DFT results

Crystal  Space group  Case  Functional  Remark  Result  lab value
Ca5Ga4Sn  P4/mmm  -  r2SCAN-L  -  D(E) averaged from about 0.2 eV below to about 0.2 eV above E$_F$ 0.415 states/eV per atom  -
MgVO$_3$  Cmcm  -  PBEsol  doubtful: two programs disagree under PBEsol  extinction coefficient k at 193 nm 1.105  -
ordered Cd$_{0.25}$Hg$_{0.25}$Zn$_{0.5}$Te  Pm  -2.4% biaxial strain in the (001) plane  Stillinger-Weber (force field)  -  V/N 30 Å³/atom  -
MgLa$_2$SiS$_6$  R$\bar{3}$  -  r2SCAN  -  hole effective mass (harmonic mean over directions) 0.576 m_e; Hill-averaged shear modulus G$_H$ 19.37 GPa; VRH Young's modulus 53.13 GPa; C$_{11}$ 119.0 GPa; C$_{12}$ 61.29 GPa  -
BI$_3$  P6$_3$/m  at 2 GPa  TASK  -  effective mass of electrons 1.45 m_e  -
HfZr$_2$N$_3$  P2$_1$/m  -  r2SCAN  without LO-TO splitting  maximum zone-center phonon frequency (no LO-TO splitting) 519 1/cm  -
FeAuSb$_4$  P2/m  -1.5% biaxial strain in the (001) plane  PET-OMat-S (machine-learned potential)  -  E(ε) − E(0) 4.030 meV atom⁻¹; average in-plane normal stress (+ tensile, − compressive) -1.809 GPa  -
TiPd$_2$  I4/mmm  at 10 GPa  LDA  -  D(E) averaged from about 0.2 eV below to about 0.2 eV above E$_F$ 0.677 states/eV per atom; mean Fermi speed 3.349 10⁵ m/s  -
Ca$_3$Ga$_2$O$_6$  I4/mmm  +2% uniaxial strain along [100], other dimensions held  r2SCAN  -  calculated smallest direct gap 2.882 eV  -
YPd2Zn  P63/mmc  -  WC  doubtful: it includes the strain energy of another functional's geometry  E$_f$ -0.8 eV/atom  -
AgC$_2$N$_3$  Pnma  -2.4% biaxial strain in the (100) plane  r2SCAN  -  V/N 14 Å³/atom  unstrained AgC2N3 (Pnma): volume 14.53 Å³/atom (diffraction)
BaCa2AlO4F  I4/mcm  -  r2SCAN  -  hole effective mass (harmonic mean over directions) 2.043 m_e  -
NTe  Cmcm  started as P21/c  r2SCAN+rVV10  -  crystal density 6.345 g/cc; lattice parameter a 3.289 Å; lattice constant b 10.69 Å  -
C6H14N2Te10  P-1  -  HSE06+D3(BJ)  -  min. optical phonon freq. at Γ (imag. as negative) 36.64 1/cm  -
Ca$_2$NiO$_3$F  P4/nmm  -  PBEsol  -  D(E) averaged from about 0.4 eV below to about 0.4 eV above E$_F$ 0.249 states/eV per atom; spin polarization near the Fermi level 29.74 %; Hill-averaged shear modulus G$_H$ 46.70 GPa; VRH Young's modulus 125.1 GPa; C$_{11}$ 216.8 GPa; C$_{12}$ 87.99 GPa  -
Cu3Sn  P63/mmc  +1.2% biaxial strain in the (11-20) plane  r2SCAN  doubtful  D(E) averaged from about 0.2 eV below to about 0.2 eV above E$_F$ 0.277 states/eV per atom  -